DFT results

[HSE06+D3] C17Fe5NiO16 (P-1): volume = 15 Å³ per atom [expt.: volume = 15.32 Å³/atom (296 K, diffraction)]
[rev-vdW-DF2] perovskite MgGeO3 (Pnma) (remark: doubtful): hole mass (harmonic mean over directions) = 1.453 m_e
[DFT-PBEsol] Ir5Ni (Cmmm): elastic Debye temperature = 422.6 K
[DFT-r2SCAN] KTi2PbO6 (C2/c): volume = 16 Å³ per atom
[TM] Cu2TeSe6 (P-31m): volume = 20 Å³ per atom
[HSEsol] CrPt5 (Pm): net magnetic moment = 0.0 μB per atom
[BEEF-vdW] 1T'-TaTe2 (C2/m): density of states within about 0.2 eV of the Fermi level = 0.395 states/eV per atom
[r2SCAN+SOC] CoIn2 (Fddd) (remark: doubtful: the average over energy may be far from the value at the Fermi level itself, and can even change the other way): density of states within about 0.4 eV of the Fermi level = 0.865 states/eV per atom
[LAK] TiCo4Al5 (P4/mmm) (remark: doubtful: it includes the strain energy of another functional's geometry): formation energy = -0.4 eV per atom
[DFT-r2SCAN] ZnCd3SeTe3 (R3m): volume = 32 Å³ per atom
[DFT-r2SCAN] Zr3AlO (Cmcm), biaxially strained by +0.5% in the (001) plane: density of states within about 0.2 eV of the Fermi level = 0.505 states/eV per atom, energy relative to the unstrained cell = 0.643 meV/atom, mean in-plane stress, positive in tension = 1.260 GPa
[DFT-HSE06] Mg2SnSiN4 (I-42m), +0.5% uniaxial strain along [001]: mean transverse strain = -0.155 %
[DFT-r2SCAN] LaIr2In9 (P6/mmm): volume = 24 Å³ per atom
[DFT (LDA)] Pt4GeSi (P4/mmm): density of states within about 0.2 eV of the Fermi level = 0.265 states/eV per atom
[DFT (LDA)] CdPb3Se2Te2 (R3m): calculated band gap = 0.5 eV
[HSE06+D3] C2H8N2 (P21/c), at 3 GPa: calculated smallest direct gap = 6.146 eV